Crystal & Symmetry & System & Method & Remark & Enthalpy of formation [eV per atom] & lab value \\
\hline
Ti7Co & Im-3m & - & HSE06 & - & 0.21 & - \\
HfTiZr4Si4 & P4/m & - & PBEsol & - & -0.93 & - \\
MgCdHg2S4 & R3m & - & WC & doubtful: it includes the strain energy of another functional's geometry & -0.60 & - \\
Zr-Ir-Co compound Zr2IrCo3 & R-3m & - & r2SCAN & - & -0.37 & - \\
Pt4Cu3Al & I4/mmm & - & AM05 & doubtful: it includes the strain energy of another functional's geometry & -0.43 & - \\
BeSiSb2 & Aem2 & - & PBEsol & - & 0.13 & - \\
TiWN (titanium tungsten nitride) & P4/nmm & - & RPA@PBEsol & doubtful: it includes the strain energy of another functional's geometry & -0.98 & - \\
ordered CaS0.25Se0.75 & Cmmm & - & HSE06 & - & -2.23 & - \\
Pb2SnTi3O9 (lead tin titanium oxide) & P4/mmm & - & r2SCAN+rVV10 & doubtful: it includes the strain energy of another functional's geometry & -2.58 & - \\
BaAlInPo4 & P4222 & - & PET-MAD-S 1.6 (machine-learned potential) & - & -0.78 & - \\
Fe2Te3O12 & P21/c & - & r2SCAN & not the ground state & -0.99 & - \\
Na2Bi2O2SSe & Cmm2 & ordered Cmm2 structure & SCAN+rVV10 & doubtful: it includes the strain energy of another functional's geometry & -1.00 & - \\
Hf-Zr-Pt-Cu compound Hf3Zr3PtCu & R3 & - & r2SCAN+rVV10 & - & -0.26 & - \\
In2Ga2AlSb5 (indium gallium aluminum antimonide) & C222 & - & PET-OMat-S+D3(BJ) (machine-learned potential) & - & -0.05 & - \\
Sr2CN2H2 & P-3m1 & - & AM05 & - & -0.82 & - \\
BaLuP2O8 & P-3m1 & - & r2SCAN & - & -2.94 & - \\
NiAlSn & I4mm & - & r2SCAN & - & -0.02 & - \\
Mn-Ni-Co compound MnNi3Co & I4mm & - & HSE06 & doubtful: it includes the strain energy of another functional's geometry & -0.16 & - \\
Fe-Co-Ni compound Fe6CoNi & P-6m2 & - & LDA & doubtful: it includes the strain energy of another functional's geometry & 0.22 & - \\
Ga4PAsSb2 & Amm2 & - & HSE06 & - & -0.31 & - \\
BaSr2Ag3O6 (barium strontium silver oxide) & C2/m & - & PBEsol & - & -1.53 & - \\
WTa3Te8 (tungsten tantalum telluride) & P-6m2 & - & r2SCAN+rVV10 & - & -0.30 & - \\
Cd3Zn2Se4Te & Imm2 & - & SevenNet-l3i5+D3(BJ) (machine-learned potential) & - & -0.54 & - \\
C3H5P3O8 & Cmc21 & - & LDA & doubtful: it includes the strain energy of another functional's geometry & -1.26 & - \\
Hg2Mg6S7Se & P3m1 & - & r2SCAN & - & -1.27 & - \\
thortveitite-type scandium digermanate & C2/m & - & PBEsol & - & -2.64 & - \\
IrGe (iridium germanide) & P63mc & - & RPA@r2SCAN & - & 0.35 & IrGe (Pnma): formation enthalpy = -66.21 kJ/mol (direct synthesis calorimetry) \\
Sr2LuInTe4 (strontium lutetium indium telluride) & Imma & C2/m ordered phase, 46% dissimilar pairs & PET-OMat-S (machine-learned potential) & - & -1.26 & - \\
LaLuAl2O6 (lanthanum lutetium aluminum oxide) & Imm2 & - & PBEsol & - & -3.40 & - \\
BeZnTe2 (beryllium zinc telluride) & I-42d & - & HSE06 & - & -0.54 & - \\
ordered Ba0.25Ca0.75Te & Cmmm & - & MS-PBEl & - & -1.74 & - \\
Ge6TiTe8 & R-3 & - & rev-vdW-DF2 & - & -0.12 & - \\